Formula & Space group & System & Functional & Remark & Result & experimental value \\
\hline
W2Co2CuAl3 & Pmmm & -1.5% biaxial strain in the (100) plane & EAM (force field) & doubtful: it relaxed to a cell whose proportions differ from the given one's by over 8% & average volume per atom 14.5 A^3/atom & - \\
Mo$_{2}$SSe$_{2}$Te & P3m1 & +0.5% biaxial strain in the (0001) plane & PBE+D3(BJ) & - & perpendicular strain ε$_{⊥}$ along the (0001) normal -0.182 % & - \\
In3Al3N4As2 & P3m1 & +1.5% biaxial strain in the (0001) plane & DFT-r2SCAN & - & average volume per atom 17.1 A^3/atom & - \\
Fe4Ni & Fmmm & +1% biaxial strain in the (001) plane & EAM (force field) & - & average volume per atom 11.6 A^3/atom & - \\
CrRe$_{2}$ & P$\bar{3}$m1 & +1.2% biaxial strain in the (10-10) plane & DFT-PBEsol & - & DOS within ~0.2 eV of E$_{F}$ 1.089 states/eV per atom; E$_{strain}$ 6.588 meV/atom; average in-plane normal stress (+ tensile, − compressive) 6.355 GPa & - \\
ordered Ge$_{0.5}$Si$_{0.5}$O$_{2}$ & Pmma & - & DFT-r2SCAN & doubtful & orientationally averaged effective hole mass (harmonic average) 2.007 m₀ & - \\
goethite (HFeO$_{2}$) & - & +1.5% uniaxial strain along [100] & r2SCAN+rVV10 & - & largest local magnetic moment (spin contribution) 3.739 Bohr magnetons & unstrained HFeO2 (Pnma): ordered moment 3.8 μB (powder, for Fe, quoted from Bocquet and Kennedy) \\
B$_{2}$NP & P3m1 & at 4 GPa & DFT (LDA) & - & theoretical band gap 0.00 eV & - \\
CdSnGe$_{2}$P$_{4}$ & Cm & - & PET-OMat-S (machine-learned potential) & - & compression modulus 37 GPa & - \\
SnNbPb$_{2}$O$_{6}$ & P4mm & - & DFT-PBEsol & - & average volume per atom 14.5 A^3/atom & - \\
Mg$_{3}$CTe & Pm$\bar{3}$m & +2.4% biaxial strain in the (001) plane & DFT-PBEsol & - & lowest zone-center optical phonon frequency (negative if imaginary) 102.0 cm-1 & - \\
SnCdAgIr & P2$_{1}$ & - & DFT-PBE & - & theoretical band gap 0.00 eV & - \\